orthorhombic perovskite sodium tantalate (space group Pnma); HSE06; calculated minimum direct band gap 4.21 eV [experiment: band gap 4.0 eV (perovskite, approximate)]
Li₈NbO₆ (space group P-1); HSE06; calculated minimum direct band gap 2.03 eV; calculated band gap in the presence of spin-orbit coupling 1.95 eV
La₂HgO₄ (space group C2/m); HSE06; calculated minimum direct band gap 4.09 eV; D_calc 7.30 g/cm³; E_hull (compound itself excluded from the hull) -50 meV atom⁻¹
Ag₂SnTeSe₂ (space group Cmc2₁); HSE06; calculated minimum direct band gap 0.75 eV; calculated band gap in the presence of spin-orbit coupling 0.62 eV
BiScTe₃ (space group R3m); HSE06; calculated minimum direct band gap 1.45 eV
Ba₃Al₂P₄ (space group C2/c); HSE06; calculated minimum direct band gap 1.76 eV
Y₆TeO₁₂ (space group R-3); HSE06; calculated minimum direct band gap 4.91 eV; calculated band gap in the presence of spin-orbit coupling 4.76 eV
Mg₂ZnS₃ (space group Cmc2₁); HSE06; calculated minimum direct band gap 4.23 eV
LiLa(CN₂)₂ (space group P2₁/m); HSE06; calculated minimum direct band gap 4.37 eV; calculated band gap in the presence of spin-orbit coupling 4.27 eV
Gd₃CuO₆ (space group P-1); HSE06; calculated minimum direct band gap 2.55 eV; D_calc 7.82 g/cm³; E_hull (compound itself excluded from the hull) 41 meV atom⁻¹
scheelite-type hafnium silicate (space group I4₁/a); HSE06; calculated minimum direct band gap 6.90 eV
SrThP2 (space group P63/mmc); HSE06; calculated minimum direct band gap 1.10 eV
Ca₂Mo₃O₈ (space group Cm); HSE06; calculated minimum direct band gap 1.72 eV; calculated band gap in the presence of spin-orbit coupling 1.55 eV
La2MgTiO6 (space group P21/c); HSE06; calculated minimum direct band gap 4.95 eV
silver(I) thiocyanate (space group R3m); HSE06; calculated minimum direct band gap 3.80 eV; calculated band gap in the presence of spin-orbit coupling 3.37 eV [experiment: AgSCN (C2/c): band gap 3.4 eV (powder, nanostructure, diffuse reflectance)]
GeSi7 (space group I-43m); HSE06; calculated minimum direct band gap 1.22 eV; calculated band gap in the presence of spin-orbit coupling 1.07 eV